Simulation summary

Crystal & Symmetry & experiment & Method & net magnetization [μB per atom] \\
\hline
hexagonal Ru$_2$SrO$_6$ & P6$_3$/mcm & - & r²SCAN & 0.0 \\
V4MoSn & P4/mmm & - & r²SCAN & 0.0 \\
orthorhombic ordered Ba$_{1.5}$Sr$_{1.5}$Ga$_2$ & Amm2 & - & r²SCAN & 0.0 \\
triclinic WVMnO$_6$ & P$\bar{1}$ & - & r2SCAN+U & 0.0 \\
monoclinic Co$_2$La$_8$Sr & C2/m & - & r²SCAN & 0.0 \\
cubic GaIrMnTa & F$\bar{4}$3m & - & r²SCAN & 0.0 \\
tetragonal Mg$_2$Sc$_3$ & P4/mmm & - & r²SCAN & 0.0 \\
monoclinic VSeBr & C2/m & - & r2SCAN+rVV10 & 0.7 \\
rhombohedral RhCdSr$_3$O$_6$ & R$\bar{3}$c & - & r²SCAN & 0.1 \\
hexagonal Nb$_4$MnS$_8$ & P6$_3$/mmc & saturation moment per atom = 0.3231 μB (2H-NbS2 intercalate with 2a x 2a Mn superstructure, single crystal, 2 K, SQUID-VSM magnetometry) & r²SCAN & 0.3 \\
monoclinic CdFeS$_2$O$_8$ & C2/m & - & r2SCAN+U & 0.0 \\
Mn2Pd6Cu & P42/mnm & - & r²SCAN & 0.0 \\